Calculations on SrAg<sub>2</sub>PbCl<sub>6</sub> (space group R-3, #148) (at 4.5 GPa) with GGA-PBEsol (remark: without LO-TO splitting) yield a maximum zone-center phonon frequency (no LO-TO splitting) of 258 cm-1.

With rVV10, we obtain for Ti2Sn3S7Se3 (space group P3m1) (-1.5% uniaxial strain along [11-20]) (remark: without LO-TO splitting) a maximum zone-center phonon frequency (no LO-TO splitting) of 345 cm-1.

With GGA-PBEsol, we obtain for Sr<sub>3</sub>MgN (space group Pm-3m, #221) (remark: without LO-TO splitting) a maximum zone-center phonon frequency (no LO-TO splitting) of 184 cm-1.

With GGA-PBEsol, we obtain for BaAgGa<sub>3</sub> (space group I4mm, #107) (remark: without LO-TO splitting) a maximum zone-center phonon frequency (no LO-TO splitting) of 173 cm-1.

Calculations on ScInZr2B4 (space group Cmmm) with HSE (remark: without LO-TO splitting) yield a maximum zone-center phonon frequency (no LO-TO splitting) of 514 cm-1.

With GGA-PBEsol, we obtain for Sc<sub>2</sub>AlN<sub>3</sub> (space group C2/m, #12) (remark: without LO-TO splitting) a maximum zone-center phonon frequency (no LO-TO splitting) of 737 cm-1.

With r²SCAN, we obtain for La<sub>2</sub>PdIrMg<sub>4</sub> (space group Amm2, #38) (remark: without LO-TO splitting) a maximum zone-center phonon frequency (no LO-TO splitting) of 264 cm-1.

Calculations on Ba<sub>2</sub>La<sub>4</sub>SO<sub>7</sub> (space group R3m, #160) (+3% biaxial strain in the (0001) plane) with HSE (remark: without LO-TO splitting) yield a maximum zone-center phonon frequency (no LO-TO splitting) of 449 cm-1.

Calculations on CdIn<sub>2</sub>SiO<sub>6</sub> (space group R3, #146) with MACE-MPA-0+D3(BJ) (machine-learned potential) (remark: without LO-TO splitting) yield a maximum zone-center phonon frequency (no LO-TO splitting) of 686 cm-1.

With PBEsol0+SOC, we obtain for LiSc<sub>2</sub>NbO<sub>6</sub> (space group R3, #146) (+4.5% biaxial strain in the (0001) plane) (remark: without LO-TO splitting) a maximum zone-center phonon frequency (no LO-TO splitting) of 722 cm-1.

With PET-OMat-S (machine-learned potential), we obtain for Pb<sub>4</sub>SnSTe<sub>4</sub> (space group R-3m, #166) (remark: without LO-TO splitting) a maximum zone-center phonon frequency (no LO-TO splitting) of 185 cm-1.

Calculations on SnSe<sub>2</sub>O<sub>6</sub> (space group P2<sub>1</sub>/c, #14) with HSE (remark: without LO-TO splitting) yield a maximum zone-center phonon frequency (no LO-TO splitting) of 922 cm-1.

With MACE-MPA-0 (machine-learned potential), we obtain for K2LiIrH6 (space group P-3m1) (remark: without LO-TO splitting) a maximum zone-center phonon frequency (no LO-TO splitting) of 1954 cm-1.

With GGA-PBEsol, we obtain for ScAsS<sub>3</sub>Se (space group P1, #1) (remark: without LO-TO splitting) a maximum zone-center phonon frequency (no LO-TO splitting) of 429 cm-1.

Calculations on Zr<sub>3</sub>Zn (space group Pm-3n, #223) with GGA-PBEsol (remark: without LO-TO splitting) yield a maximum zone-center phonon frequency (no LO-TO splitting) of 244 cm-1.

Calculations on Na<sub>2</sub>Ag<sub>3</sub>Br<sub>5</sub> (space group C2/m, #12) with MACE-MPA-0 (machine-learned potential) (remark: without LO-TO splitting) yield a maximum zone-center phonon frequency (no LO-TO splitting) of 152 cm-1.

Calculations on K2TaRuO6 (space group Fm-3m) with SevenNet-0 (machine-learned potential) (remark: not the ground state; without LO-TO splitting) yield a maximum zone-center phonon frequency (no LO-TO splitting) of 849 cm-1.

With GGA-PBEsol, we obtain for Zr<sub>7</sub>Cr (space group Cmmm, #65) (on the lattice of Ta7Cr) (remark: without LO-TO splitting) a maximum zone-center phonon frequency (no LO-TO splitting) of 244 cm-1.

Calculations on CsCl-type MnRh with MACE-MPA-0 (machine-learned potential) (remark: without LO-TO splitting) yield a maximum zone-center phonon frequency (no LO-TO splitting) of 197 cm-1.

Calculations on MgYAlGe<sub>2</sub> (space group P3m1, #156) with GGA-PBEsol (remark: without LO-TO splitting) yield a maximum zone-center phonon frequency (no LO-TO splitting) of 299 cm-1.

Calculations on SnGeSe<sub>4</sub> (space group C2/m, #12) (+1.5% biaxial strain in the (100) plane, other dimensions held) with rVV10 (remark: without LO-TO splitting) yield a maximum zone-center phonon frequency (no LO-TO splitting) of 224 cm-1.

Calculations on LiFeSn2O6 (space group R3) with HSE (remark: not the ground state; without LO-TO splitting) yield a maximum zone-center phonon frequency (no LO-TO splitting) of 685 cm-1.

Calculations on BaPtSn (space group P-6m2, #187) with WC (remark: without LO-TO splitting) yield a maximum zone-center phonon frequency (no LO-TO splitting) of 175 cm-1.

With GGA-PBEsol, we obtain for Cs2PbBr4 (space group C2/m) (-2% biaxial strain in the (010) plane) (remark: without LO-TO splitting) a maximum zone-center phonon frequency (no LO-TO splitting) of 130 cm-1.

Calculations on AsPO<sub>2</sub>F<sub>6</sub> (space group P-1, #2) with PET-OMAD-S+D3(BJ) (machine-learned potential) (remark: without LO-TO splitting) yield a maximum zone-center phonon frequency (no LO-TO splitting) of 1167 cm-1.

With MACE-MPA-0 (machine-learned potential), we obtain for NaCa<sub>2</sub>TaO<sub>5</sub> (space group Immm, #71) (remark: without LO-TO splitting) a maximum zone-center phonon frequency (no LO-TO splitting) of 722 cm-1.

With r²SCAN, we obtain for IrSnSe (space group P2<sub>1</sub>/c, #14) (remark: without LO-TO splitting) a maximum zone-center phonon frequency (no LO-TO splitting) of 267 cm-1.

With PET-OMat-S (machine-learned potential), we obtain for MgLaAg<sub>2</sub>Al (space group I-4m2, #119) (remark: without LO-TO splitting) a maximum zone-center phonon frequency (no LO-TO splitting) of 250 cm-1.

Calculations on strontium dioxide (space group Cmcm, #63) (+0.75% uniaxial strain along [001]) with r2SCAN+D3(BJ) (remark: without LO-TO splitting) yield a maximum zone-center phonon frequency (no LO-TO splitting) of 890 cm-1. In experiments on unstrained SrO2 (I4/mmm), the highest zone-centre phonon is 865 cm⁻¹ (powder, Raman).

With Hartree-Fock, we obtain for Ga<sub>2</sub>S<sub>2</sub>Se (space group Cc, #9) (-1% biaxial strain in the (001) plane) (remark: without LO-TO splitting) a maximum zone-center phonon frequency (no LO-TO splitting) of 430 cm-1.

Calculations on lithium hexafluorostannate (space group P-31m, #162) (on the lattice of Li2PbF6) with GGA-PBEsol (remark: without LO-TO splitting) yield a maximum zone-center phonon frequency (no LO-TO splitting) of 531 cm-1.

With PET-OMat-S (machine-learned potential), we obtain for LuB6 (space group Pm-3m) (remark: without LO-TO splitting) a maximum zone-center phonon frequency (no LO-TO splitting) of 1381 cm-1.